Simulation summary

| formula | symmetry | method | remark | result | measured |
|---|---|---|---|---|---|
| Mn3PtO4(OH)8 | P-1, no. 2 | HSE | - | calculated minimum direct energy gap 2.32 eV; calculated E_g^SOC 2.26 eV | - |
| HgCd2ZnO4 | P3m1, no. 156 | HSE | - | calculated minimum direct energy gap 0.79 eV; calculated E_g^SOC 0.80 eV | - |
| ZnVO3F | Pmn2_1, no. 31 | HSE | - | calculated minimum direct energy gap 2.84 eV | - |
| Li2Si4O9 | Pbcn, no. 60 | HSE | - | calculated minimum direct energy gap 7.39 eV | - |
| Ag8In8SbTe7S7I | P1 | HSEsol | - | calculated minimum direct energy gap 0.95 eV; ρ_calc 5.67 g cm⁻³; energy relative to the most stable decomposition products 56 meV atom⁻¹ | - |
| Cs2MgBr2Cl2 | I4/mmm, no. 139 | HSE | - | calculated minimum direct energy gap 5.72 eV | - |
| BaLaFeTiO6 | Pma2, no. 28 | HSE | - | calculated minimum direct energy gap 3.55 eV; ρ_calc 6.41 g cm⁻³; energy relative to the most stable decomposition products 9 meV atom⁻¹ | - |
| zircon-type PrVO4 | - | HSE | 4f levels left out | calculated minimum direct energy gap 4.53 eV | band gap 3.06 eV (optical absorption) |
| K2GeAs2 | Ibam, no. 72 | HSE | - | calculated minimum direct energy gap 1.71 eV; calculated E_g^SOC 1.58 eV | - |
| wolframite-type ScTaO4 | P2/c | HSE | - | calculated minimum direct energy gap 5.81 eV; calculated E_g^SOC 5.80 eV | - |
| ZnP3Br2 | I-42d, no. 122 | HSE | - | calculated minimum direct energy gap 3.67 eV | - |
| Li2VO3(OH) | P2_1, no. 4 | HSE | - | calculated minimum direct energy gap 4.67 eV | - |